{"formula": "HgZn5S4Se2", "sg": "P1", "case": "Mg substituting for Zn (site 1 of 5), 1 in 10", "xc": "r2SCAN", "calculated widest gap in the density of states around EF [eV]": 1.546, "calculated E_gap (HOMO-LUMO) [eV]": 1.546}
{"formula": "AlB2N3", "case": "substitutional O impurity at the N site in a sheet, 8.33% O", "xc": "HSE06", "calculated widest gap in the density of states around EF [eV]": 4.509, "calculated E_gap (HOMO-LUMO) [eV]": 0.258, "total magnetic moment per cell [μ_B]": 1, "largest local magnetic moment (spin contribution) [μ_B]": 0.028}
{"formula": "alpha-zinc orthovanadate", "case": "substitutional Au impurity at the Zn site (site 2 of 2), 1 in 6", "xc": "HSE12", "calculated widest gap in the density of states around EF [eV]": 2.378, "calculated E_gap (HOMO-LUMO) [eV]": 2.378, "total magnetic moment per cell [μ_B]": 1, "largest local magnetic moment (spin contribution) [μ_B]": 0.578, "measured": "undoped Zn3V2O8 (Cmce): band gap 2.96 eV (powder, UV-vis absorption edge with integrating sphere)"}
{"formula": "Sr2CeO4", "sg": "Pbam", "case": "Na substituting for Sr, 1 in 8", "xc": "HSE06", "remark": "doubtful: the run may have ended in a false, metastable or unconverged electronic or spin state", "calculated widest gap in the density of states around EF [eV]": 2.795, "largest local magnetic moment (spin contribution) [μ_B]": 0.283}
{"formula": "La3ScO6", "sg": "#36", "case": "substitutional H impurity at the O site (site 1 of 4), 1 in 24", "xc": "HSE06", "remark": "doubtful: the cells may differ in a second way, such as a distortion that only some of them made, so their differences needn't come from the stated change", "calculated widest gap in the density of states around EF [eV]": 4.364, "calculated E_gap (HOMO-LUMO) [eV]": 0.631}
{"formula": "Ag2CdSnS3Se", "sg": "#8", "case": "substitutional Cl impurity at the S site (site 1 of 2), 16.7% Cl", "xc": "PBEsol", "calculated widest gap in the density of states around EF [eV]": 0.393, "calculated E_gap (HOMO-LUMO) [eV]": 0.000}
{"formula": "KLi2As", "sg": "R-3m", "xc": "LDA", "calculated widest gap in the density of states around EF [eV]": 0.337, "calculated E_gap (HOMO-LUMO) [eV]": 0.337}
{"formula": "Cs2ThBr5I", "sg": "I4mm", "xc": "HSE06", "calculated widest gap in the density of states around EF [eV]": 4.859, "calculated E_gap (HOMO-LUMO) [eV]": 4.859}
{"formula": "CaMg2Ti2O7", "sg": "#44", "xc": "HSE06", "calculated widest gap in the density of states around EF [eV]": 4.070, "calculated E_gap (HOMO-LUMO) [eV]": 4.070}
{"formula": "strontium metavanadate", "sg": "#12", "case": "substitutional K impurity at the Sr site, 1 in 6", "xc": "HSE06", "calculated widest gap in the density of states around EF [eV]": 3.213, "calculated E_gap (HOMO-LUMO) [eV]": 0.061, "total magnetic moment per cell [μ_B]": 1, "largest local magnetic moment (spin contribution) [μ_B]": 0.242}
{"formula": "SrVSi2O7", "sg": "P21/m", "xc": "CAM-B3LYP", "calculated widest gap in the density of states around EF [eV]": 7.819, "calculated E_gap (HOMO-LUMO) [eV]": 7.819, "largest local magnetic moment (spin contribution) [μ_B]": 0.789}
{"formula": "wurtz-kesterite Li2CoSnS4", "case": "substitutional Ni impurity at the Li site (site 2 of 2), 1 in 8", "xc": "r2SCAN+rVV10", "calculated widest gap in the density of states around EF [eV]": 0.570, "calculated E_gap (HOMO-LUMO) [eV]": 0.570, "measured": "undoped Li2CoSnS4 (monoclinic, Pc): band gap 2.42 eV"}
{"formula": "CdZnSSe", "sg": "#31", "case": "substitutional Cl impurity at the Se site, 1 in 8", "xc": "r2SCAN", "calculated widest gap in the density of states around EF [eV]": 1.671, "calculated E_gap (HOMO-LUMO) [eV]": 0.000, "measured": "Cd0.5Zn0.5S0.5Se0.5 (wurtzite, P63mc): band gap 2.45 eV (film, 300 K, optical transmission)"}
{"formula": "cadmium cyanamide", "sg": "#166", "case": "substitutional Ca impurity at the Cd site, 1 in 13", "xc": "HSE06", "calculated widest gap in the density of states around EF [eV]": 3.710, "calculated E_gap (HOMO-LUMO) [eV]": 3.710}
{"formula": "HgGeF6", "sg": "#148", "case": "substitutional S impurity at the F site, 1 in 24", "xc": "r2SCANh", "calculated widest gap in the density of states around EF [eV]": 2.637, "calculated E_gap (HOMO-LUMO) [eV]": 2.637, "total magnetic moment per cell [μ_B]": 1, "largest local magnetic moment (spin contribution) [μ_B]": 0.680}
{"formula": "MnCl2Br2", "sg": "P-1", "case": "Re substituting for Mn, 1 in 6", "xc": "GW (G0W0 from r2SCAN)", "calculated widest gap in the density of states around EF [eV]": 1.064, "calculated E_gap (HOMO-LUMO) [eV]": 1.064}
{"formula": "chalcopyrite AgInSe2", "sg": "I-42d", "xc": "GW (G0W0 from r2SCAN)", "calculated widest gap in the density of states around EF [eV]": 0.457, "calculated E_gap (HOMO-LUMO) [eV]": 0.457, "measured": "band gap 1.24 eV (chalcopyrite, 300 K)"}
{"formula": "InGa2AlAs4", "sg": "#82", "case": "neutral Ga on the Al site, 32-atom cell", "xc": "optB88-vdW", "calculated widest gap in the density of states around EF [eV]": 0.349, "calculated E_gap (HOMO-LUMO) [eV]": 0.349}
{"formula": "spinel nickel germanate", "case": "substitutional Nb impurity at the Ge site, 1 in 4", "xc": "HSE06", "calculated widest gap in the density of states around EF [eV]": 3.307, "calculated E_gap (HOMO-LUMO) [eV]": 0.211, "total magnetic moment per cell [μ_B]": 15, "largest local magnetic moment (spin contribution) [μ_B]": 1.721}
{"formula": "Ga3AlP3Sb", "sg": "#38", "case": "substitutional Zn impurity at the Al site, 1 in 4", "xc": "HSE06", "calculated widest gap in the density of states around EF [eV]": 0.258, "calculated E_gap (HOMO-LUMO) [eV]": 0.000}
{"formula": "Cu3PSSe3", "sg": "#8", "xc": "TM", "calculated widest gap in the density of states around EF [eV]": 0.335, "calculated E_gap (HOMO-LUMO) [eV]": 0.335}
{"formula": "HgTl2SnI4", "sg": "#12", "case": "substitutional Mg impurity at the Tl site, 8.33% Mg", "xc": "r2SCAN+D3(BJ)-ATM", "calculated widest gap in the density of states around EF [eV]": 1.888, "calculated E_gap (HOMO-LUMO) [eV]": 0.000}
{"formula": "In3AlSe6", "sg": "#8", "xc": "HSE06+D3(BJ)", "calculated widest gap in the density of states around EF [eV]": 1.055, "calculated E_gap (HOMO-LUMO) [eV]": 1.055}
{"formula": "ZrSn4S7Se3", "sg": "#156", "xc": "DD-r2SCANH", "calculated widest gap in the density of states around EF [eV]": 1.528, "calculated E_gap (HOMO-LUMO) [eV]": 1.528}